{"formula": "PbSc3Te6", "sg": "C2/m", "case": "spin-orbit: if heavy", "xc": "the Boltzmann equation for a metal (on r²SCAN's electron-phonon coupling, with PBEsol's spin-orbit correction)", "r2SCAN electron-phonon resistivity at 300 K, SOC-corrected where applicable [μΩ-cm]": 69.00, "r2SCAN electron-phonon resistivity at 300 K in the lowest-resistivity direction, including any SOC correction [μΩ-cm]": 46.43, "maximum-to-minimum directional resistivity ratio from r2SCAN with any spin-orbit coupling correction": 31.54, "electronic mean free path ℓ at T = 300 K from r²SCAN, with any spin–orbit coupling correction included [nm]": 8.0, "Drude relaxation time at 300 K (r2SCAN, with any spin-orbit correction) [fs]": 18.5, "r2SCAN square-wire resistivity ρ (w = 8 nm, T = 300 K, any SOC correction included) [μΩ-cm]": 75.1}
{"formula": "zinc-blende CdO", "lab value": "CdO (Fm-3m): volume 12.94 Å³/atom (diffraction)", "xc": "r²SCAN, at 300 K with vibrations", "r2SCAN volume at 300 K including vibrational effects [Å^3/atom]": 16.37}
{"formula": "KAgZnTe2", "sg": "Pnma", "case": "temperature: 300", "xc": "r²SCAN+rVV10", "largest principal value of the r2SCAN BTE lattice thermal conductivity tensor at 300 K [W m⁻¹ K⁻¹]": 0.76, "r2SCAN-BTE orientationally averaged lattice thermal conductivity at 300 K in the isotopically pure limit [W m⁻¹ K⁻¹]": 0.62, "proportion of heat-carrying phonon scattering due to four-phonon interactions in an r2SCAN BTE calculation at 300 K [%]": 11.8, "phonon mean free path at which the normalized cumulative κL reaches 0.5 (BTE with r2SCAN, T = 300 K) [nm]": 18.6, "lattice thermal conductivity along the a axis at 300 K from the Boltzmann transport equation with r2SCAN [W m⁻¹ K⁻¹]": 0.50, "b-axis κl at T = 300 K obtained by solving the BTE with the r²SCAN functional [W m⁻¹ K⁻¹]": 0.76}
{"formula": "CrFeRb₄O₈", "sg": "Pmn2₁, No. 31", "xc": "r²SCAN+U", "G [GPa]": 15, "Young's modulus E [GPa]": 37}